Calculated properties

r²SCAN run on Sc2In2Te3Se (space group R-3m) finished: formation energy = -1.06 eV per atom
r²SCAN run on Pd5CuBe3 (space group I4mm) finished: elastic shear modulus = 74 GPa, Young's modulus E = 195 GPa
r²SCAN run on Al2SnO5 (space group P2/m), temperature: 1000, phases: crystal finished: mean atomic volume of the crystalline phase from first-principles MD at 1000 K = 13.21 Å³ per atom
r2SCAN, from the optical spectrum run on Sc5Se6 (space group C2/m, No. 12) finished: Drude plasma frequency = 3.90 eV
r2SCAN+D4 run on ThPt2S4 (space group I4_1/a, No. 88) finished: elastic shear modulus = 23 GPa, Young's modulus E = 64 GPa
r²SCAN run on MnGeO4 (space group Pmmm, No. 47) finished: volume = 9.2 Å³ per atom
r²SCAN run on CdCu2SiSe2S2 (space group C2, No. 5) finished: r2SCAN phonon thermal conductivity in the a direction at 300 K from Boltzmann transport theory = 3.03 W/(m K), phonon thermal conductivity along b at 300 K from r²SCAN Boltzmann transport calculations = 3.41 W/(m K), lattice thermal conductivity κ_L in the c direction at 300 K from the phonon BTE with the r2SCAN functional = 3.51 W/(m K), MFP below which phonons contribute 50% of κ_lat at 300 K (r²SCAN, BTE) = 125.2 nm, Tr(κ_L)/3 of the isotopically pure material at 300 K (BTE, r2SCAN functional) = 3.31 W/(m K), r2SCAN BTE 4ph share of heat-carrying phonon scattering at T = 300 K = 15.0 %
r²SCAN run on SnPd2Ca2 (space group C2/c, No. 15) finished: width of the hyperbolic energy window = 0.00 eV, chroma in the L*a*b* color space = 7, CIELAB L* = 80, redness (a*) = 0.00, b* = 7, minimum ħω_p over polarizations = 2.68 eV
r2SCAN with independent particles and HSE06's gap, where absorption reaches 1 per μm run on NaReO4 (space group I41/a), gap: HSE06, wavelength: 470, thickness: 500 finished: absorption onset (α = 1 μm⁻¹) = 5.50 eV
r²SCAN run on BeB2C2 (space group Pbcn, No. 60), (100) face finished: surface energy = 0.92 J/m2
r²SCAN run on BiCsS2 (space group C2/c, No. 15) finished: net magnetization = 0.00 μB per atom
r2SCAN+U run on CuLu2O4 (space group I4/mmm, No. 139) finished: largest atomic magnetic moment = 0.57 Bohr magnetons, magnetic polarization J = 0.00 T, energy by which FM order is favored over the best competing order = -176 meV per magnetic atom
HSE06, of the electrons alone, at long wavelengths run on NbAgO3 (space group R3c, No. 161) finished: refractive index anisotropy (Δn) = 0.125, refr. index = 2.300
revTPSS run on Au3PtSc4 (space group Im-3m, No. 229) finished: formation energy = -0.86 eV per atom
r²SCAN run on MgCuAgGeTe4 (space group I-4, No. 82) finished: elastic shear modulus = 17 GPa, Young's modulus E = 46 GPa
strained cells' levels (r2SCAN, without spin-orbit coupling) run on GaAuTe2 (space group Ibam, No. 72), temperature: 600, bands: hse06, carriers: electrons, doping: 19 finished: conduction-band deformation potential = 1.7 eV
r2SCAN+rVV10 run on Al2Be3GeSe4 (space group C2, No. 5) finished: net magnetization = 0.00 μB per atom
HSE run on Zn4H2SCl4 (space group P63mc) finished: calculated E_g = 4.86 eV
r2SCANh run on KHI2 (space group R-3m, No. 166) finished: formation energy = -0.83 eV per atom
GGA-PBEsol run on BeMnB3 (space group P2/m, No. 10), (101) face, no spin finished: surface energy = 2.76 J/m2
HSE run on AuSr2O3 (space group Cmcm, No. 63) finished: calculated E_g = 2.92 eV
GGA-PBEsol run on HgBaS2 (space group I4/mcm, No. 140) finished: volume = 24.2 Å³ per atom; vs expt.: HgBaS2 (Pmc21): volume = 27.86 Å³/atom (296 K, diffraction)
r²SCAN run on Y3CCl3 (space group I4_132, No. 214) finished: volume = 21.5 Å³ per atom
HSE run on zinc-blende GaN finished: calculated E_g = 2.97 eV; vs expt.: band gap = 3.23 eV (zincblende, direct, modulated photoreflectance)